Relaxed structures from a DFT study of Gd on Ta's site in LiTaO3 (R3c)

They can include metastable forms and reference structures, such as a clean host or a free molecule. Learned potentials proposed many of the starting structures, and made any amorphous part.

A periodic cell (GdLi38O114Ta37), relaxed in r2SCAN with forces of up to 0.10 eV/Å left:
190
Lattice="7.706 10.3812 4.6005 12.8434 -1.483 -4.6005 -5.1374 11.8642 -4.6005" pbc="T T T"
O 6.074 10.477 -7.67
O 8.648 8.883 -7.552
O 8.634 11.835 -7.612
Li 5.106 8.828 -7.202
Li 7.687 13.451 -6.854
Li 10.441 8.888 -6.724
O 7.631 8.317 -6.605
Ta 10.313 5.914 -6.175
Ta 2.602 10.375 -6.201
Ta 10.281 14.811 -6.162
Gd 7.718 10.565 -6.134
O 6.794 5.727 -5.254
O 4.644 7.549 -5.25
O 4.344 10.151 -5.269
O 12.213 3.003 -5.2
O 9.278 4.609 -5.221
O 11.969 5.687 -5.234
O 9.746 7.428 -5.18
O 11.941 9.018 -5.193
O 1.628 9.062 -5.193
O -0.912 10.167 -5.214
O 9.615 10.197 -5.15
O 1.979 11.896 -5.204
O 12.218 11.905 -5.21
O 4.14 13.537 -5.207
O 9.268 13.509 -5.205
O 11.928 14.621 -5.196
O 6.792 14.76 -5.184
O 9.638 16.357 -5.211
O 11.825 17.967 -5.218
O 6.849 12.19 -5.113
Li 12.797 -1.431 -4.612
Li 10.28 2.966 -4.552
Li 7.88 7.241 -4.564
Li 2.542 7.373 -4.597
Li 0.021 11.853 -4.56
Li 12.836 16.326 -4.636
Li 12.842 7.39 -4.518
Li 5.072 11.9 -4.527
Li 10.321 11.891 -4.513
Li 7.715 16.349 -4.533
Ta 10.282 0.018 -3.88
Ta 7.711 4.427 -3.879
Ta 0.017 8.891 -3.88
Ta 10.299 8.964 -3.869
Ta 12.852 13.324 -3.868
Ta -2.543 13.361 -3.876
Ta 2.57 13.351 -3.878
Ta 10.235 17.779 -3.876
Ta 12.832 4.445 -3.842
Ta 4.948 8.913 -3.79
Ta 7.67 13.357 -3.848
Ta 15.363 17.705 -3.849
O 13.577 17.411 -3.122
O 8.339 6.003 -2.956
O 6.154 7.65 -3.012
O 8.607 8.715 -2.98
O 5.828 10.426 -3.003
O 16.446 16.416 -2.95
O 8.633 -0.191 -2.91
O 5.804 1.54 -2.901
O 10.921 1.553 -2.908
O 8.71 3.139 -2.912
O 13.86 3.129 -2.901
O 3.586 3.152 -2.914
O 6.06 4.255 -2.923
O 11.181 4.26 -2.92
O 3.226 6.034 -2.938
O 13.503 5.968 -2.909
O 1.007 7.568 -2.892
O 11.329 7.568 -2.905
O -1.618 8.675 -2.909
O 13.799 8.699 -2.89
O 3.393 8.768 -2.865
O 0.653 10.44 -2.929
O 16.071 10.427 -2.914
O -1.547 12.037 -2.903
O 3.605 12.021 -2.936
O 8.713 12.043 -2.902
O 13.857 11.996 -2.923
O 0.942 13.147 -2.912
O 11.198 13.125 -2.914
O 16.331 13.143 -2.914
O 13.493 14.813 -2.862
O -1.887 14.902 -2.92
O 3.235 14.874 -2.907
O 8.348 14.953 -2.914
O 1.015 16.483 -2.931
O 6.109 16.502 -2.89
O 11.189 16.468 -2.853
O 3.475 17.595 -2.927
O 8.591 17.634 -2.919
O 10.911 19.334 -2.941
O 10.981 10.414 -2.809
O 6.074 13.22 -2.786
Li 7.726 1.493 -2.254
Li -0.007 5.918 -2.257
Li 5.151 5.947 -2.272
Li 10.271 5.96 -2.275
Li 0.012 14.836 -2.256
Li 10.247 14.818 -2.254
Li 7.683 19.295 -2.262
Li 15.415 5.941 -2.238
Li 7.71 10.395 -2.225
Li 12.877 10.373 -2.216
Li 2.526 10.451 -2.19
Li 15.428 14.804 -2.24
Li 5.141 14.862 -2.219
Ta 0.029 2.976 -1.571
Ta 5.146 2.979 -1.571
Ta 7.713 7.44 -1.599
Ta 12.822 7.426 -1.574
Ta 17.979 7.422 -1.559
Ta 0.017 11.853 -1.562
Ta 5.145 11.885 -1.567
Ta 10.289 11.866 -1.553
Ta 15.417 11.855 -1.572
Ta 2.589 16.289 -1.594
Ta 7.705 16.306 -1.579
Ta 12.851 16.295 -1.615
Ta 10.297 2.985 -1.542
Ta 2.52 7.367 -1.516
Ta 5.126 20.749 -1.547
O 1.698 2.769 -0.669
O 6.68 6.127 -0.669
O 17.314 8.964 -0.657
O 1.923 0.037 -0.586
O 4.158 1.642 -0.63
O 6.795 2.766 -0.607
O 4.5 4.506 -0.611
O 9.602 4.529 -0.63
O 1.586 6.035 -0.587
O 11.831 6.101 -0.602
O 4.214 7.225 -0.624
O 9.344 7.238 -0.641
O 14.49 7.197 -0.621
O 1.912 8.92 -0.582
O 7.062 8.96 -0.636
O 12.22 8.954 -0.581
O 4.147 10.526 -0.634
O 9.277 10.542 -0.608
O 14.409 10.546 -0.604
O 19.541 10.562 -0.643
O 6.791 11.641 -0.62
O 1.689 11.654 -0.634
O 11.924 11.684 -0.563
O 17.065 11.676 -0.632
O 4.478 13.365 -0.579
O 9.64 13.415 -0.604
O 14.767 13.394 -0.616
O 1.566 14.993 -0.619
O 6.695 15.001 -0.609
O 11.832 15.02 -0.608
O 4.223 16.092 -0.623
O 9.343 16.121 -0.6
O 1.951 17.827 -0.61
O 7.079 17.869 -0.615
O 4.101 19.433 -0.615
O 1.635 20.542 -0.549
Li 7.696 4.477 0.016
Li 15.408 8.877 0.014
Li 7.706 13.35 0.036
Li 5.138 17.797 0.037
Li 2.593 4.423 0.075
Li 5.145 8.905 0.061
Li 10.287 8.905 0.061
Li 2.568 13.343 0.056
Li 12.846 13.367 0.051
Ta 5.138 5.948 0.73
Ta 10.267 5.938 0.723
Ta 2.585 10.378 0.734
Ta 7.714 10.382 0.735
Ta 5.145 14.822 0.743
Ta 10.279 14.848 0.728
Ta 12.844 10.394 0.754
O 3.505 5.738 1.696
O 5.8 7.465 1.695
O 10.898 7.478 1.682
O 3.594 9.05 1.674
O 8.712 9.062 1.697
O 13.869 9.072 1.724
O 6.075 10.171 1.698
O 11.206 10.178 1.713
O 8.362 11.916 1.676
O 6.159 13.505 1.674
O 8.631 14.645 1.684
O 5.812 16.342 1.686
Li 5.155 11.867 2.347
Li 10.288 11.881 2.341
Li 7.725 7.418 2.387

A periodic cell (GdLi38O114Ta37, charge +2), relaxed in r2SCAN:
190
Lattice="7.706 10.3812 4.6005 12.8434 -1.483 -4.6005 -5.1374 11.8642 -4.6005" pbc="T T T"
O 6.082 10.431 -7.659
O 8.619 11.706 -7.589
O 8.603 8.613 -7.324
Li 7.706 13.365 -6.855
Li 10.537 8.898 -6.835
Ta 10.344 5.718 -6.357
Ta 2.595 10.352 -6.223
Ta 10.269 14.803 -6.189
Gd 7.685 10.454 -6.097
O 8.28 8.021 -6.026
O 9.485 7.529 -5.402
O 4.345 10.132 -5.276
O 12.187 3.015 -5.236
O 9.274 4.608 -5.24
O 6.786 5.687 -5.223
O 11.874 5.727 -5.222
O 4.613 7.532 -5.224
O 11.881 8.993 -5.228
O 1.625 9.05 -5.199
O -0.921 10.152 -5.219
O 1.953 11.876 -5.216
O 12.219 11.895 -5.202
O 4.135 13.508 -5.219
O 9.259 13.512 -5.218
O 11.915 14.594 -5.227
O 6.782 14.737 -5.171
O 9.642 16.352 -5.228
O 11.859 17.96 -5.206
O 9.618 10.243 -5.138
O 6.898 12.148 -5.141
Li 2.498 7.356 -4.588
Li 12.809 7.388 -4.551
Li -0.011 11.839 -4.561
Li 5.097 11.896 -4.555
Li 10.309 11.956 -4.561
Li 7.716 16.333 -4.555
Li 12.735 16.266 -4.594
Li 10.274 2.934 -4.53
Li 7.622 7.158 -4.302
Ta 15.366 17.549 -4.059
Ta 10.294 -0.01 -3.868
Ta 7.713 4.392 -3.87
Ta 12.808 4.431 -3.855
Ta 0.02 8.874 -3.891
Ta -2.573 13.335 -3.879
Ta 2.554 13.287 -3.917
Ta 7.678 13.339 -3.861
Ta 12.856 13.335 -3.879
Ta 10.226 17.783 -3.919
Ta 4.917 8.898 -3.797
Ta 10.333 9.068 -3.832
O 11.287 7.558 -2.972
O 6.162 7.654 -3.028
O 8.626 8.701 -2.997
O 5.832 10.413 -3.01
O 3.599 11.987 -2.955
O 16.44 16.336 -3.017
O 1.014 16.445 -2.97
O 10.887 19.343 -2.969
O 8.641 -0.206 -2.908
O 5.801 1.521 -2.904
O 10.932 1.523 -2.908
O 3.588 3.145 -2.926
O 8.717 3.104 -2.918
O 13.826 3.119 -2.913
O 6.065 4.23 -2.919
O 11.164 4.236 -2.926
O 3.23 6.031 -2.935
O 8.33 5.98 -2.944
O 13.476 5.961 -2.934
O 1.008 7.55 -2.909
O -1.631 8.64 -2.929
O 13.782 8.694 -2.905
O 3.375 8.771 -2.851
O 0.632 10.416 -2.925
O 16.061 10.418 -2.924
O -1.535 12.028 -2.924
O 8.735 12.039 -2.906
O 13.865 12.024 -2.925
O 0.941 13.123 -2.907
O 11.213 13.143 -2.907
O 16.346 13.13 -2.921
O 3.25 14.832 -2.937
O -1.925 14.881 -2.932
O 8.367 14.93 -2.922
O 13.492 14.894 -2.933
O 6.123 16.488 -2.905
O 11.297 16.519 -2.918
O 3.478 17.578 -2.928
O 8.613 17.604 -2.928
O 13.821 17.611 -2.919
O 11.027 10.436 -2.791
O 6.07 13.181 -2.816
Li 12.756 19.224 -2.667
Li 7.727 1.478 -2.277
Li 0.06 5.877 -2.275
Li 5.161 5.935 -2.27
Li 10.258 5.936 -2.3
Li 15.397 5.934 -2.274
Li -0.016 14.815 -2.281
Li 5.173 14.836 -2.297
Li 10.278 14.863 -2.278
Li 7.683 19.264 -2.279
Li 2.503 10.441 -2.186
Li 7.733 10.385 -2.228
Li 12.916 10.387 -2.2
Li 15.394 14.775 -2.237
Ta 2.601 16.188 -1.679
Ta 0.014 2.971 -1.581
Ta 5.137 2.955 -1.57
Ta 7.721 7.441 -1.581
Ta 12.798 7.419 -1.61
Ta 17.997 7.407 -1.571
Ta 0.011 11.85 -1.565
Ta 5.159 11.814 -1.614
Ta 15.433 11.843 -1.574
Ta 7.719 16.281 -1.592
Ta 12.869 16.308 -1.601
Ta 5.147 20.762 -1.584
Ta 10.3 2.963 -1.542
Ta 2.514 7.366 -1.514
Ta 10.282 11.909 -1.534
O 6.679 6.125 -0.674
O 14.474 7.181 -0.656
O 17.335 8.943 -0.661
O 1.848 17.75 -0.669
O 1.904 0.009 -0.59
O 4.129 1.626 -0.64
O 1.663 2.749 -0.648
O 6.786 2.738 -0.611
O 4.494 4.493 -0.625
O 9.598 4.506 -0.63
O 1.541 6.038 -0.61
O 11.818 6.093 -0.63
O 4.202 7.209 -0.626
O 9.345 7.233 -0.634
O 1.899 8.908 -0.576
O 12.21 8.941 -0.601
O 7.064 8.96 -0.643
O 4.14 10.51 -0.64
O 14.403 10.536 -0.619
O 9.282 10.552 -0.621
O 19.537 10.559 -0.642
O 1.671 11.626 -0.636
O 6.788 11.632 -0.635
O 17.065 11.649 -0.624
O 11.923 11.688 -0.559
O 4.457 13.328 -0.615
O 9.634 13.428 -0.599
O 14.775 13.384 -0.627
O 1.567 14.965 -0.64
O 6.692 14.973 -0.636
O 11.844 15.034 -0.621
O 4.216 16.069 -0.649
O 9.357 16.112 -0.614
O 7.09 17.848 -0.634
O 4.116 19.414 -0.635
O 1.681 20.527 -0.581
Li 7.687 4.46 -0.051
Li 5.173 17.763 -0.124
Li 10.285 8.902 0.049
Li 15.407 8.867 -0.016
Li 7.715 13.342 0.032
Li 2.574 4.413 0.051
Li 5.145 8.885 0.059
Li 2.528 13.298 0.05
Li 12.849 13.362 0.053
Ta 5.106 14.703 0.648
Ta 5.129 5.925 0.719
Ta 10.276 5.918 0.711
Ta 2.58 10.356 0.735
Ta 7.72 10.387 0.727
Ta 12.849 10.388 0.735
Ta 10.29 14.854 0.736
O 6.153 13.475 1.648
O 5.855 16.272 1.644
O 3.491 5.724 1.678
O 5.8 7.447 1.674
O 10.901 7.455 1.676
O 3.599 9.041 1.679
O 8.72 9.054 1.669
O 13.861 9.061 1.715
O 6.084 10.159 1.69
O 11.202 10.167 1.702
O 8.362 11.915 1.672
O 8.642 14.632 1.683
Li 7.727 7.415 2.194
Li 10.287 11.887 2.328
Li 5.151 11.835 2.357
Li 7.648 10.446 4.53

A periodic cell (GdLi38O114Ta37, charge -1, atomic moments summing to 0.9 μB), relaxed in r2SCAN:
190
Lattice="7.706 10.3812 4.6005 12.8434 -1.483 -4.6005 -5.1374 11.8642 -4.6005" pbc="T T T"
Li 7.695 10.373 -9.132
O 8.465 8.877 -7.634
O 6.013 10.457 -7.643
O 8.611 11.762 -7.607
Li 5.098 8.857 -6.945
Li 10.289 8.909 -6.853
Li 7.68 13.349 -6.842
Ta 10.267 5.942 -6.169
Ta 2.582 10.392 -6.169
Ta 10.269 14.82 -6.171
Gd 7.674 10.361 -6.112
O 12.201 3.011 -5.216
O 9.274 4.608 -5.211
O 6.797 5.699 -5.24
O 11.923 5.714 -5.223
O 4.552 7.486 -5.233
O 9.632 7.46 -5.206
O 6.499 8.666 -5.21
O 11.928 9 -5.186
O 1.569 9.07 -5.213
O -0.928 10.175 -5.221
O 4.213 10.183 -5.188
O 9.617 10.198 -5.157
O 1.927 11.923 -5.215
O 12.211 11.897 -5.215
O 4.133 13.531 -5.211
O 9.269 13.518 -5.198
O 11.926 14.62 -5.217
O 6.788 14.742 -5.184
O 9.646 16.363 -5.213
O 11.842 17.973 -5.218
O 6.899 12.141 -5.149
Li -0.004 11.864 -4.556
Li 12.846 16.33 -4.601
Li 10.279 2.96 -4.549
Li 7.741 7.3 -4.516
Li 2.518 7.417 -4.529
Li 12.84 7.387 -4.53
Li 5.088 11.908 -4.539
Li 10.301 11.888 -4.54
Li 7.728 16.337 -4.536
Ta 10.263 -0.004 -3.872
Ta 7.706 4.425 -3.87
Ta 12.834 4.447 -3.865
Ta -0.013 8.88 -3.889
Ta 10.27 8.953 -3.878
Ta 7.666 13.328 -3.875
Ta 12.843 13.314 -3.907
Ta -2.584 13.352 -3.869
Ta 2.56 13.353 -3.872
Ta 10.257 17.815 -3.887
Ta 15.445 17.789 -3.898
Ta 5.089 8.911 -3.779
O 8.588 8.703 -2.953
O 13.768 17.566 -2.964
O 8.601 -0.186 -2.918
O 5.797 1.538 -2.91
O 10.91 1.54 -2.911
O 3.582 3.144 -2.927
O 8.704 3.129 -2.911
O 13.841 3.126 -2.907
O 6.052 4.25 -2.924
O 11.181 4.251 -2.929
O 3.21 5.999 -2.924
O 8.314 6.002 -2.937
O 13.502 5.971 -2.921
O 0.983 7.563 -2.914
O 11.314 7.558 -2.915
O -1.651 8.69 -2.915
O 3.413 8.697 -2.914
O 13.792 8.698 -2.901
O 0.641 10.431 -2.932
O 5.836 10.44 -2.945
O 16.056 10.439 -2.93
O -1.555 12.03 -2.915
O 3.598 12.025 -2.932
O 8.712 12.034 -2.907
O 13.846 12.015 -2.927
O 0.932 13.14 -2.91
O 11.202 13.134 -2.925
O 16.325 13.154 -2.915
O -1.911 14.891 -2.922
O 3.226 14.879 -2.924
O 8.348 14.937 -2.918
O 13.502 14.859 -2.926
O 16.423 16.438 -2.931
O 0.994 16.458 -2.924
O 6.12 16.502 -2.895
O 11.281 16.497 -2.914
O 3.481 17.586 -2.935
O 8.62 17.617 -2.919
O 10.909 19.344 -2.92
O 6.05 7.582 -2.795
O 10.961 10.402 -2.818
O 6.06 13.209 -2.812
Li -0.014 5.927 -2.252
Li 10.262 5.95 -2.278
Li 15.412 5.939 -2.256
Li 2.55 10.403 -2.251
Li -0.002 14.817 -2.275
Li 10.263 14.839 -2.283
Li 15.434 14.82 -2.259
Li 7.693 19.284 -2.264
Li 7.715 1.491 -2.247
Li 5.113 5.914 -2.234
Li 7.726 10.396 -2.203
Li 12.867 10.373 -2.229
Li 5.129 14.868 -2.235
Ta 0.009 2.965 -1.568
Ta 5.139 2.965 -1.571
Ta 10.3 2.975 -1.553
Ta 2.543 7.402 -1.552
Ta 7.692 7.42 -1.566
Ta 12.815 7.422 -1.591
Ta 17.977 7.434 -1.573
Ta -0.003 11.818 -1.575
Ta 5.136 11.902 -1.558
Ta 10.289 11.867 -1.564
Ta 15.414 11.864 -1.576
Ta 2.569 16.311 -1.585
Ta 7.714 16.293 -1.593
Ta 12.893 16.267 -1.643
Ta 5.132 20.759 -1.58
O 1.677 2.775 -0.656
O 17.296 8.977 -0.675
O 1.912 17.827 -0.655
O 4.138 19.389 -0.685
O 1.935 0.051 -0.63
O 4.146 1.648 -0.633
O 6.789 2.771 -0.611
O 4.498 4.511 -0.628
O 9.613 4.522 -0.636
O 1.559 6.068 -0.615
O 6.718 6.094 -0.591
O 11.843 6.092 -0.61
O 4.197 7.202 -0.612
O 9.353 7.229 -0.632
O 14.494 7.201 -0.629
O 1.911 8.937 -0.606
O 7.069 8.962 -0.611
O 12.214 8.954 -0.608
O 4.144 10.53 -0.637
O 14.402 10.546 -0.62
O 9.268 10.555 -0.611
O 19.537 10.554 -0.629
O 1.672 11.655 -0.641
O 6.785 11.663 -0.613
O 11.926 11.689 -0.587
O 17.055 11.678 -0.638
O 4.468 13.383 -0.581
O 9.638 13.416 -0.62
O 14.757 13.394 -0.617
O 1.57 14.978 -0.624
O 6.696 15.003 -0.606
O 11.842 15.028 -0.628
O 4.218 16.093 -0.625
O 9.356 16.123 -0.611
O 7.068 17.86 -0.626
O 1.648 20.544 -0.646
Li 2.58 4.44 0.048
Li 7.713 4.453 0.041
Li 10.282 8.906 0.041
Li 15.398 8.896 0.029
Li 2.56 13.34 0.048
Li 7.706 13.356 0.042
Li 5.148 17.782 0.021
Li 5.135 8.893 0.05
Li 12.839 13.363 0.058
Ta 5.135 5.933 0.736
Ta 10.27 5.939 0.714
Ta 2.576 10.383 0.719
Ta 7.705 10.391 0.736
Ta 12.846 10.388 0.739
Ta 5.139 14.84 0.743
Ta 10.269 14.841 0.722
O 3.488 5.73 1.689
O 5.776 7.471 1.67
O 10.919 7.482 1.655
O 3.581 9.053 1.658
O 8.704 9.064 1.681
O 13.84 9.065 1.696
O 6.056 10.19 1.68
O 11.192 10.182 1.678
O 8.358 11.925 1.678
O 6.145 13.511 1.678
O 8.625 14.637 1.675
O 5.789 16.362 1.688
Li 7.698 7.411 2.333
Li 5.131 11.873 2.35
Li 10.282 11.875 2.349

A periodic cell (GdLi38O114Ta37, charge +1, atomic moments summing to 0.9 μB), relaxed in r2SCAN with forces of up to 0.31 eV/Å left:
190
Lattice="7.706 10.3812 4.6005 12.8434 -1.483 -4.6005 -5.1374 11.8642 -4.6005" pbc="T T T"
O 6.076 10.462 -7.619
O 8.626 11.805 -7.622
O 8.37 8.715 -7.331
Li 5.075 8.847 -7.121
Li 7.697 13.448 -6.877
Li 10.45 8.896 -6.72
Ta 10.299 5.903 -6.183
O 7.702 8.294 -6.201
Ta 2.601 10.356 -6.213
Ta 10.271 14.809 -6.171
Gd 7.713 10.628 -6.074
O 4.334 10.149 -5.269
O 12.21 3.003 -5.202
O 9.276 4.603 -5.224
O 6.8 5.705 -5.233
O 11.953 5.688 -5.239
O 9.731 7.425 -5.172
O 4.653 7.56 -5.25
O 11.939 9.014 -5.199
O 1.623 9.066 -5.188
O -0.92 10.168 -5.218
O 9.63 10.199 -5.165
O 1.962 11.889 -5.212
O 12.224 11.905 -5.206
O 4.137 13.531 -5.215
O 9.259 13.5 -5.216
O 11.922 14.604 -5.214
O 6.799 14.788 -5.17
O 9.648 16.355 -5.21
O 11.851 17.963 -5.213
O 6.818 12.248 -5.111
Li 2.508 7.366 -4.554
Li -0.008 11.837 -4.551
Li 12.723 16.284 -4.562
Li 10.287 2.948 -4.524
Li 7.877 7.203 -4.457
Li 12.831 7.392 -4.526
Li 5.063 11.897 -4.519
Li 10.33 11.925 -4.523
Li 7.731 16.36 -4.534
Ta 15.339 17.522 -4.079
Ta 10.294 -0.003 -3.862
Ta 7.715 4.411 -3.867
Ta 0.011 8.897 -3.873
Ta 10.305 8.977 -3.865
Ta 2.553 13.302 -3.919
Ta 12.864 13.336 -3.874
Ta -2.547 13.353 -3.88
Ta 10.239 17.793 -3.893
Ta 12.828 4.45 -3.847
Ta 4.955 8.916 -3.786
Ta 7.675 13.381 -3.837
O 6.163 7.651 -3.011
O 8.616 8.71 -2.976
O 5.837 10.436 -3.015
O 1.021 16.445 -2.973
O 16.419 16.421 -2.95
O 13.722 17.55 -3.02
O 8.636 -0.192 -2.909
O 5.805 1.534 -2.904
O 10.93 1.547 -2.909
O 8.719 3.127 -2.908
O 13.857 3.131 -2.909
O 3.592 3.154 -2.926
O 6.066 4.246 -2.914
O 11.18 4.254 -2.922
O 3.223 6.04 -2.943
O 8.343 5.986 -2.939
O 13.502 5.968 -2.91
O 1.008 7.575 -2.897
O 11.334 7.569 -2.913
O -1.637 8.688 -2.914
O 13.804 8.701 -2.885
O 3.404 8.773 -2.85
O 0.653 10.445 -2.934
O 16.066 10.428 -2.916
O -1.548 12.027 -2.908
O 3.608 12.013 -2.945
O 8.721 12.047 -2.92
O 13.861 12.015 -2.922
O 0.944 13.146 -2.913
O 11.214 13.136 -2.914
O 16.334 13.145 -2.907
O 3.273 14.835 -2.93
O -1.899 14.894 -2.93
O 13.501 14.875 -2.913
O 8.371 14.965 -2.913
O 6.122 16.503 -2.888
O 11.274 16.5 -2.904
O 3.476 17.59 -2.924
O 8.613 17.633 -2.915
O 10.912 19.339 -2.942
O 10.988 10.417 -2.809
O 6.084 13.224 -2.772
Li 7.739 1.488 -2.291
Li -0.019 5.925 -2.265
Li 5.151 5.94 -2.26
Li 10.27 5.957 -2.288
Li -0.007 14.828 -2.268
Li 10.279 14.851 -2.266
Li 7.678 19.286 -2.257
Li 15.413 5.946 -2.247
Li 2.531 10.449 -2.183
Li 7.712 10.405 -2.212
Li 12.891 10.381 -2.221
Li 15.423 14.795 -2.205
Li 5.189 14.86 -2.221
Ta 2.615 16.182 -1.683
Ta 0.021 2.978 -1.57
Ta 5.142 2.968 -1.576
Ta 7.712 7.444 -1.594
Ta 12.821 7.428 -1.581
Ta 17.998 7.412 -1.563
Ta 0.021 11.856 -1.558
Ta 5.143 11.883 -1.57
Ta 10.293 11.875 -1.558
Ta 15.427 11.854 -1.568
Ta 7.715 16.312 -1.576
Ta 12.875 16.311 -1.592
Ta 5.139 20.769 -1.569
Ta 10.311 2.978 -1.535
Ta 2.523 7.367 -1.515
O 1.694 2.758 -0.672
O 6.681 6.125 -0.669
O 1.84 17.743 -0.686
O 1.9 0.01 -0.569
O 4.144 1.63 -0.64
O 6.791 2.759 -0.608
O 4.496 4.501 -0.624
O 9.604 4.523 -0.628
O 1.579 6.039 -0.59
O 11.835 6.105 -0.599
O 4.213 7.21 -0.625
O 9.339 7.234 -0.629
O 14.505 7.193 -0.635
O 1.916 8.917 -0.576
O 12.217 8.948 -0.58
O 7.064 8.96 -0.632
O 17.337 8.952 -0.65
O 4.149 10.525 -0.633
O 14.406 10.542 -0.608
O 9.275 10.554 -0.617
O 19.541 10.56 -0.637
O 1.69 11.646 -0.634
O 6.792 11.64 -0.625
O 11.922 11.685 -0.561
O 17.064 11.66 -0.621
O 4.478 13.364 -0.58
O 9.648 13.424 -0.61
O 14.768 13.39 -0.616
O 1.573 14.967 -0.64
O 6.695 15.011 -0.612
O 11.848 15.043 -0.612
O 4.211 16.095 -0.631
O 9.359 16.127 -0.607
O 7.088 17.873 -0.616
O 4.116 19.426 -0.595
O 1.674 20.538 -0.574
Li 7.685 4.481 -0.087
Li 15.416 8.889 -0.031
Li 20.502 8.955 -0.032
Li 7.706 13.355 0.035
Li 5.188 17.777 0.028
Li 2.581 4.417 0.059
Li 5.14 8.897 0.064
Li 10.276 8.904 0.054
Li 2.567 13.318 0.077
Li 12.842 13.368 0.059
Ta 5.133 5.929 0.725
Ta 10.275 5.93 0.718
Ta 2.589 10.37 0.736
Ta 7.715 10.396 0.728
Ta 12.85 10.39 0.743
Ta 5.137 14.818 0.736
Ta 10.277 14.851 0.728
O 3.506 5.73 1.697
O 5.802 7.455 1.677
O 10.896 7.47 1.686
O 3.609 9.052 1.679
O 8.72 9.061 1.679
O 13.862 9.069 1.723
O 6.083 10.169 1.698
O 11.201 10.178 1.716
O 8.364 11.922 1.672
O 6.16 13.51 1.672
O 8.636 14.649 1.685
O 5.8 16.354 1.672
Li 7.727 7.418 2.132
Li 10.284 11.905 2.331
Li 5.153 11.86 2.369

A periodic cell (GdLi16O48Ta15, charge +2), relaxed in HSE06 with forces of up to 0.20 eV/Å left:
80
Lattice="5.1374 -8.8982 0 -5.1374 -8.8982 0 -5.1374 -2.9661 -9.201" pbc="T T T"
Li -2.683 -16.328 -9.166
Li -5.203 -11.901 -9.132
Ta -5.202 -6.162 -8.609
Ta -5.184 -14.832 -8.475
Ta -2.627 -10.424 -8.543
Ta -7.721 -10.367 -8.421
O -1.652 -11.776 -7.7
O -4.235 -19.415 -7.56
O -4.126 -7.36 -7.59
O -4.117 -16.083 -7.495
O -6.798 -15.06 -7.507
O -1.603 -14.998 -7.473
O -4.555 -13.269 -7.539
O -6.669 -11.645 -7.455
O -4.198 -10.566 -7.48
O -1.859 -8.894 -7.535
O -7.094 -8.82 -7.488
Li -2.674 -13.383 -7.255
O -4.255 -4.741 -7.247
Li -5.05 -17.761 -6.868
Li -7.452 -13.298 -6.801
Li -5.171 -8.924 -6.846
Ta -2.514 -7.603 -6.313
Ta -2.574 -16.276 -6.16
Ta -5.085 -11.859 -6.159
Gd -0.065 -11.781 -6.091
O -4.551 -5.313 -5.987
O -3.369 -5.778 -5.39
O -3.639 -17.536 -5.207
O -3.075 -14.676 -5.196
O -6.069 -13.188 -5.187
O -3.357 -12.09 -5.248
O -5.722 -10.354 -5.173
O -3.601 -8.688 -5.206
O -6.104 -7.671 -5.172
O -1.037 -7.49 -5.163
O -0.834 -10.067 -5.127
O -3.26 -3.092 -5.107
Li -2.558 -19.164 -4.596
Li -0.108 -5.953 -4.588
Li -2.625 -10.334 -4.489
Li -0.124 -15.066 -4.288
Ta -5.154 -8.914 -3.862
Ta -0.065 -8.906 -3.855
Ta -2.536 -4.264 -3.817
Ta -2.794 -13.306 -3.745
O -1.547 -14.552 -3
O 0.924 -13.529 -2.953
O -1.918 -11.8 -2.97
O 0.647 -7.264 -2.967
O -1.638 -18.017 -2.883
O -4.104 -10.194 -2.908
O 0.999 -10.174 -2.907
O -4.539 -7.339 -2.928
O -1.584 -5.766 -2.941
O -4.333 -13.431 -2.805
O -1.65 -9.029 -2.775
O -1.859 -2.897 -2.768
Li -2.553 -16.265 -2.332
Li -2.631 -7.352 -2.316
Li -0.029 -11.832 -2.231
Li -5.136 -11.723 -2.215
Ta 0.012 -14.789 -1.57
Ta -0.083 -6.065 -1.617
Ta 2.553 -10.353 -1.534
Ta -2.585 -10.323 -1.542
O -1.077 -16.083 -0.701
O 1.843 -8.814 -0.651
O -0.644 -13.273 -0.619
O -3.641 -11.687 -0.626
O 1.544 -11.66 -0.59
O -0.962 -10.605 -0.596
O -1.049 -7.299 -0.604
O -3.511 -6.145 -0.622
O 1.572 -6.12 -0.64
O -0.757 -4.472 -0.593
O -3.257 -8.89 -0.516
O -0.946 -1.682 -0.53
Li -0.091 -17.685 -0.065
Li -2.604 -13.349 -0.089
